DFT results

Compound	Space group	System	Functional	Remark	Net moment [μB/atom]	measured
MnFe₂Sn₃	No. 65	-	DFT (PBEsol)	-	0.9	-
Fe₂PtAl₃	No. 123	-	DFT (r2SCAN)	-	0.0	-
MnFeGe₂	No. 123	-2.25% biaxial strain in the (100) plane	DFT (PBEsol)	-	0.2	-
CoPt₃	No. 12	spins up-up-down-down	AM05	-	0.0	Co0.25Pt0.75 (Pm-3m): saturation moment per atom 0.61 μB
Cr₃Pd	No. 223	on the lattice of V3Pd	AM05	-	0.0	-
UCuAs2	P4/nmm	-	DFT (PBEsol)	-	0.5	saturation moment per atom 0.3175 μB (single crystal, magnetisation)
CrRh3	Pm-3m	-	mBEEF	-	0.5	-
CoNi₅	No. 12	+1% biaxial strain in the (001) plane	optB88-vdW	-	0.8	-
Sr₂MnWO₆	No. 14	-	PBEsol0	not the ground state	0.5	-
MgVN₂	No. 194	-	DFT (PBEsol)	-	0.2	-
Fe₅Sn	No. 164	-	SCAN	-	2.2	-
MnMoO4	C2/c	on the lattice of CuMoO4	r²SCAN+rVV10	-	0.8	-
Fe₄CoNi₃	No. 99	+2% biaxial strain in the (100) plane	DFT (PBEsol)	-	1.7	-
MnPt₃Se₈	No. 12	-	PBEsol+SOC	-	0.2	-
CeBiTe	No. 129	-4.5% biaxial strain in the (100) plane, other dimensions held	DFT (PBEsol)	-	0.2	-
MgMnMo₂O₈	No. 3	-	SCAN0	-	0.4	-
Co₄FePtNi₁₂	No. 2	-1% uniaxial strain along [100]	HSE12	-	1.2	-
Ca₂HfFeO₆	No. 225	on the lattice of Ba2HfFeO6	WC	-	0.2	-
CmSe2	Fm-3m	-	DFT (PBEsol)	-	2.0	-
Mn₂RuSn	No. 216	spins parallel	WC	-	1.7	-
Fe2CrCSn	P4/mmm	+2% biaxial strain in the (001) plane	DFT (r2SCAN)	-	1.4	-
Fe₂IrRh₃Pt₃	No. 8	+1.5% biaxial strain in the (010) plane	DFT (r2SCAN)	not the ground state	1.0	-
alpha-ferric oxide	No. 167	+1.12% shear strain between [11-20] and [0001]	MS-B86bl	-	2.0	unstrained Fe2O3 (α (hematite), R-3c): saturation moment per atom 0.002 μB (in a saturating field, along perpendicular to [111], weak ferromagnetic moment of canted antiferromagnet)
RuFeCoGa	No. 216	-	r²SCAN+rVV10	-	1.2	-